First-principles data

[r²SCAN] BaSbAs in P21/m, (010) surface, 4.3 Å film: DOS near EF (about ±0.2 eV) = 1.125 states/eV per atom
[r²SCAN] triclinic ordered Ag2Se0.25Te0.75 in P1, point defect P_Te (site 1 of 3), 1/6 substitution: unit cell dimension a = 4.693 angstrom, b = 7.381 angstrom, lattice parameter c = 7.891 angstrom, mean distance between the dopant and its 6 nearest neighbours = 2.508 angstrom, relative change in volume per atom = -3.237 %
[OFR2] triclinic SrAg8Ga4 in P-1, point defect In_Ag (10-fold site), 1/16 substitution (remark: doubtful: it includes the strain energy of another functional's geometry): substitutional energy = 0.24 eV
[r2SCAN+SOC] double perovskite Ba2CaReO6 in Fm-3m, point defect Rb_Ba, 1/8 substitution: substitutional energy = 2.08 eV
[r2SCAN+SOC] monoclinic Sc3PTe (010) in P21/m, 5.8 Å thick film: calculated VBM–CBM gap = 0.00 eV
[r²SCAN] monoclinic InAl3AsSb3 (010) in Cm, 8.7 Å thick film: EA = 3.99 eV
[r2SCAN+SOC] Sc5SnTe5 in C2/m, (100) surface, 6.1 Å film: DOS near EF (about ±0.2 eV) = 0.453 states/eV per atom
[HSE06] rhombohedral Co3Ga3Ge in R-3m, point defect Co_Ge⁰, 28-atom host supercell: DOS near EF (about ±0.4 eV) = 0.223 states/eV per atom, spin polarization P close to the Fermi level = 25.39 %, net μ_spin per cell = 13.46 Bohr magnetons, maximum atom-resolved spin moment = 2.165 Bohr magnetons
[GGA-PBEsol] monoclinic Sn3Ge4Se2Te5 in Cm, point defect Bi_Sn (site 2 of 3), 1/9 substitution: calculated energy gap between occupied and unoccupied states = 0.000 eV
[GGA-PBEsol] trigonal HfPd2P2 in P-3m1, point defect v_Pd⁰, 30-atom host supercell: DOS near EF (about ±0.4 eV) = 0.549 states/eV per atom
[EAM (force field)] orthorhombic TaPt2Ni in Pmmn: GH = 49.75 GPa, isotropic Young's modulus in the Voigt–Reuss–Hill (VRH) scheme = 138.0 GPa, isotropic Poisson ratio (VRH) = 0.387, isotropic aggregate VP = 3.877 km s⁻¹, vt (polycrystal) = 1.665 km s⁻¹, Debye temperature from elastic constants = 229.3 K
[SevenNet-0 (machine-learned potential)] HfTiNbN3 in P3m1, (11-20) surface, 6.2 Å film: E_surf = 2.06 J/m^2
[GGA-PBEsol] trigonal Ni2In3 in P-3m1, vanadium substitutional on nickel, 1/12 substitution: DOS near EF (about ±0.4 eV) = 0.432 states/eV per atom, spin polarization P close to the Fermi level = 6.10 %, maximum atom-resolved spin moment = 1.885 Bohr magnetons
[r²SCAN] Fe6CoPtNi4 in Cm, neutral Pt-on-Ni antisite (site 1 of 4), 36-atom cell: mean outward displacement of first-shell atoms from the defect site = 0.055 angstrom, largest displacement magnitude among host-lattice atoms = 0.085 angstrom
[r2SCAN+D3(BJ)] monoclinic In3GaSe2S2 in Cm, point defect S_i⁰, 24-atom host supercell: largest displacement magnitude among host-lattice atoms = 1.103 angstrom
[WC] monoclinic RbKLiAs in P21/m (remark: doubtful): harmonic mean of the directional hole effective masses = 3.410 m_0
[LDA] rhombohedral AgCu3 in R-3m, point defect Li_Ag, x_Li = 25%: DOS near EF (about ±0.4 eV) = 0.294 states/eV per atom
[r2SCAN+rVV10] kesterite Cu2ZnGeS4 in I-4, point defect Pb_Zn, 1/5 substitution: calculated largest Eg near the Fermi energy = 1.054 eV, calculated energy gap between occupied and unoccupied states = 1.054 eV; vs observed: undoped Cu2ZnGeS4 (I-4): band gap 2.25 eV (single crystal, spectroscopic ellipsometry at room temperature)
[CAM-B3LYP] chalcopyrite ZnSiAs2, vanadium substitutional on silicon, 1/8 substitution: calculated energy gap between occupied and unoccupied states = 3.470 eV, net μ_spin per cell = 1 Bohr magnetons, maximum atom-resolved spin moment = 1.284 Bohr magnetons
[r2SCAN+rVV10] Cs2Ni3S4 in Fmmm, (110) surface, 10.1 Å film: EA = 3.54 eV
[N12] Sr2Cu4GeAs3 in P-4m2, neutral Ge-on-As antisite (5-fold site), 30-atom cell, from the pure elements (remark: doubtful: it includes the strain energy of another functional's geometry): E_f = 0.72 eV
[GGA-PBEsol] orthorhombic PuZnPd in Imma: DOS near EF (about ±0.4 eV) = 2.025 states/eV per atom, spin polarization P close to the Fermi level = 67.50 %, maximum atom-resolved spin moment = 5.094 Bohr magnetons, formation energy referenced to the Fd-3m phases of PuZn2 and PuPd2 = -60.20 meV/atom
[PBEsol+DMFT] tetragonal PdCuSn (001) in I4/mmm, 6.8 Å thick film: max. long-lived d moment (PM state) = 0.000 Bohr magnetons, maximum equal-time d-shell moment = 0.641 Bohr magnetons, quasi-particle mass in units of the bare band mass = 1.007
[LDA] NbCl2I2 in Immm, neutral I vacancy (site 2 of 2), 40-atom cell (remark: doubtful: the moment doesn't fit the electron count, so bands are partly filled on this k-mesh): net μ_spin per cell = 0.749 Bohr magnetons, maximum atom-resolved spin moment = 0.104 Bohr magnetons